Simulation summary

[hybrid DFT (HSE06)] monoclinic Ru5Ge (No. 10), +1% [010] uniaxial strain: calculated electronic band gap = 0.00 eV
[DSH] monoclinic HgSr2O2Cl2 (No. 12): calculated electronic band gap = 6.63 eV
[r²SCAN0] KNaCs2Se2 (P4mm): calculated electronic band gap = 3.13 eV
[r²SCAN0] trigonal Al2GaScN4 (No. 156), -1% [0001] uniaxial strain: calculated electronic band gap = 5.13 eV
[hybrid DFT (HSE06)] hexagonal Zr3SrBa2O9 (No. 194): calculated electronic band gap = 4.70 eV
[hybrid DFT (HSE06)] rhombohedral Li2CsP (No. 166), in the CsLi2As lattice: calculated electronic band gap = 1.37 eV
[DFT-PBEsol] tetragonal GaNi2Mg (No. 123), in the MgPt2Ga lattice: calculated electronic band gap = 0.00 eV
[DFT-PBEsol] rhombohedral AgAuMgLa (No. 160): calculated electronic band gap = 0.00 eV
[SCC-DFTB (tight binding)] cubic diamond (carbon), -2.4% [111] uniaxial strain: calculated electronic band gap = 6.80 eV; vs expt.: unstrained C (diamond, Fd-3m): band gap 5.5 eV (300 K)
[DFT (r2SCAN)] rhombohedral LiGaTe2 (lithium gallium telluride) (No. 166): calculated electronic band gap = 0.00 eV; vs expt.: LiGaTe2 (I-42d): band gap 2.41 eV
[HSEsol] monoclinic Au5V (No. 10): calculated electronic band gap = 0.00 eV
[hybrid DFT (HSE06)] trigonal W4V5 (No. 164): calculated electronic band gap = 0.00 eV
[TASK] cubic MgSnF6 (magnesium hexafluorostannate) (No. 225), under 8 GPa pressure: calculated electronic band gap = 8.55 eV
[HISS] tetragonal Bi2CuO4 (copper bismuth oxide) (No. 130) (remark: not the ground state): calculated electronic band gap = 3.38 eV; vs expt.: band gap 1.7 eV
[hybrid DFT (HSE06)] trigonal WTa2TiN4 (No. 156): calculated electronic band gap = 0.00 eV
[DFT (r2SCAN)] antiperovskite K3OI: calculated electronic band gap = 1.59 eV